{"formula": "Na3Li4Cu10", "sg": "P4/mmm, No. 123", "xc": "DFT-r2SCAN", "volume [Å³ per atom]": 17.4}
{"formula": "ilmenite-type LN", "xc": "DFT-r2SCAN", "volume [Å³ per atom]": 11.1, "measured": "volume 11.26 Å³/atom (diffraction)"}
{"formula": "TaPd2", "sg": "Immm, No. 71", "xc": "DFT-PBEsol", "volume [Å³ per atom]": 15.3, "measured": "volume 15.36 Å³/atom (diffraction)"}
{"formula": "BiHgSbS4", "sg": "Cm, No. 8", "xc": "r2SCAN+rVV10", "volume [Å³ per atom]": 25.8}
{"formula": "BaPd2P2", "sg": "P4/mmm", "xc": "DFT-r2SCAN", "volume [Å³ per atom]": 20.9}
{"formula": "Dy2AuAl6Si4", "sg": "R-3m", "xc": "DFT-r2SCAN", "volume [Å³ per atom]": 19.5, "measured": "volume 19.61 Å³/atom (293 K, diffraction)"}
{"formula": "Li2ZrSi2", "sg": "I4/mmm, No. 139", "xc": "DFT-PBE", "volume [Å³ per atom]": 15.8}
{"formula": "Cs2Pb2Sn2O7", "sg": "P-3m1, No. 164", "xc": "r2SCAN+rVV10", "volume [Å³ per atom]": 22.2}
{"formula": "Mg2P2Se6", "sg": "P2_1/c, No. 14", "xc": "r2SCAN+rVV10", "volume [Å³ per atom]": 22.8, "measured": "Mg2P2Se6 (R-3): volume 23.91 Å³/atom (diffraction)"}
{"formula": "Li2BaGeSe4", "sg": "I-42m", "xc": "r2SCAN+rVV10", "volume [Å³ per atom]": 25.4}
{"formula": "YbCuSn", "sg": "P6_3mc, No. 186", "xc": "DFT-r2SCAN", "volume [Å³ per atom]": 21.5}
{"formula": "NaHg", "sg": "Pm-3m, No. 221", "xc": "DFT-r2SCAN", "volume [Å³ per atom]": 24.8, "measured": "NaHg (Cmcm): volume 25.26 Å³/atom (diffraction)"}